Compound & Symmetry & Case & Functional & Remark & Result & experiment \\
\hline
ZrCaN$_2$ & R$\bar{3}$m, #166 & (0001) plane strained biaxially by +1% & AM05 & - & strain energy 3.292 meV/atom; average in-plane stress (tensile positive) 4.139 GPa & - \\
GaCuPdIr & F$\bar{4}$3m, #216 & at 2.5 GPa & DFT (LDA) & - & near-Fermi-level density of states (DOS, window half-width ≈ 0.2 eV) 0.335 states/eV per atom; average electron speed at the Fermi level 5.838 10⁵ m/s & - \\
Ti3Mo & Imma & - & DFT-r2SCAN & - & lattice parameter a 6.489 Å; lattice parameter b 6.598 Å; unit cell dimension c 6.163 Å; density 6.030 g/cm³; mean nearest-neighbour (NN) spacing 2.721 Å & - \\
Al$_3$Ni$_2$Ti & P4/mmm, #123 & fixed CoNi$_2$Al$_3$ cell & WC & - & near-Fermi-level density of states (DOS, window half-width ≈ 0.2 eV) 0.458 states/eV per atom & - \\
ScTaO4 & I41/a & - & GW (G0W0 from r²SCAN) & - & calculated band gap 5.7 eV & - \\
InAuIrZr & F$\bar{4}$3m, #216 & - & optB88-vdW & - & E$_{form}$ -0.5 eV/atom & - \\
strontium disilicide & P6$_3$mc, #186 & - & DFT-r2SCAN & - & V/N 24 Å3/atom & SrSi2 (P4132): volume = 23.26 Å³/atom (diffraction) \\
SnMoS2Te2 & P-6m2 & - & DFT-HSE06 & doubtful: it includes the strain energy of another functional's geometry & E$_{form}$ -0.2 eV/atom & - \\
Ca$_6$S$_5$Se & C2/m, #12 & at 6 GPa & DFT-PBEsol & - & V/N 21 Å3/atom & - \\
WLiRbO$_4$ & I$\bar{4}$, #82 & -3.6% uniaxial strain parallel to [001] & DFT-PBEsol & - & V/N 18 Å3/atom & - \\
BaAu & P63/mmc & - & DFT-PBEsol & - & V/N 33 Å3/atom & BaAu (Pnma): volume = 32.83 Å³/atom (diffraction) \\
CuNiRu & P3m1, #156 & - & DFT-PBEsol & - & E$_{form}$ 0.2 eV/atom & - \\
AgAuZr$_2$ & I4/mmm, #139 & - & DFT-PBEsol & doubtful & direction-averaged Drude plasma frequency 6.688 eV; free-carrier plasma energy in the ab plane 7.017 eV; bulk resistivity × MFP, directional mean 6.503 10⁻¹⁶ Ω m²; ρλ perpendicular to the c-axis 5.785 10⁻¹⁶ Ω m² & - \\
SiGe$_7$ & I$\bar{4}$2m, #121 & - & r²SCAN+rVV10+SOC & - & V/N 22 Å3/atom & - \\
In$_2$CoY & Cmcm, #63 & - & optB88-vdW & - & near-Fermi-level density of states (DOS, window half-width ≈ 0.4 eV) 0.834 states/eV per atom & - \\
Be$_2$Cd$_2$SeTe$_3$ & P3m1, #156 & - & DFT-r2SCAN & - & lowest optical phonon frequency at Γ (imaginary shown as negative) 29.15 cm-1 & - \\
K$_2$GeSeTe & P2$_1$/m, #11 & - & r²SCAN+rVV10 & - & directionally averaged hole effective mass (harmonic mean) 0.438 mₑ & - \\
CuAu-ordered CuAlSe2 & P-4m2 & - & vdW-DF-cx & - & V/N 21 Å3/atom & CuAlSe2 (I-42d): volume = 21.54 Å³/atom (diffraction) \\
Al$_3$ZnTi$_2$ & R$\bar{3}$m, #166 & - & PET-OMat-S (machine-learned potential) & without LO-TO splitting & highest optical phonon frequency at Γ 520 cm-1 & - \\
CuCd$_3$ & P4/mmm, #123 & - & DFT-HSE06 & doubtful & near-Fermi-level density of states (DOS, window half-width ≈ 0.2 eV) 0.250 states/eV per atom; average electron speed at the Fermi level 14.10 10⁵ m/s & - \\
Zn$_6$NbHf & P4/mmm, #123 & - & DFT-PBEsol & - & E$_{form}$ -0.2 eV/atom & - \\
cubic perovskite KTO & - & +3.6% shear deformation between [001] and [110] & DFT-r2SCAN & - & strain energy 5.536 meV/atom; τ 3.881 GPa & - \\
RuPt3 & Pmmm & - & PET-OMAD-S (machine-learned potential) & - & V/N 15 Å3/atom & - \\
HZnOF & Pnma, #62 & - & rMGGAC & - & calculated band gap 3.5 eV & HZnOF (Pna21): optical gap = 3.25 eV (298 K, indirect transition assumed in Tauc analysis, UV-Vis Tauc plot) \\
CdAg5 & P4/mmm & - & DFT-PBEsol & - & E$_{form}$ 0.0 eV/atom & - \\
SrCaNI & P-3m1 & - & MS2 & - & calculated lowest direct band-gap energy E$_{dir}$ 2.293 eV & - \\
RbPBr$_6$ & C2/m, #12 & - & DFT-PBEsol & - & calculated band gap 0.2 eV & - \\
NaLaSn2O6 & R3 & - & DFT-PBEsol & - & E$_{form}$ -2.2 eV/atom & - \\
PtScMg & P2$_1$/m, #11 & - & DFT-HSE06 & - & calculated band gap 0.0 eV & - \\
CoBa$_3$O$_6$ & C2/m, #12 & - & DFT-r2SCAN & - & lattice parameter a 10.24 Å; lattice parameter b 5.936 Å; unit cell dimension c 6.243 Å; density 5.958 g/cm³; mean nearest-neighbour (NN) spacing 2.074 Å; lattice angle β of the conventional cell 123.6 deg & - \\
CuAl2-type CuIn$_2$ & - & +1.5% shear deformation between [001] and [100] & DFT-PBEsol & - & near-Fermi-level density of states (DOS, window half-width ≈ 0.2 eV) 0.377 states/eV per atom; strain energy 0.223 meV/atom; τ 0.310 GPa & - \\
Ba2NiHg & R3m & - & DFT-r2SCAN & doubtful: two programs disagree under PBEsol & unit cell dimension c 25.40 Å & - \\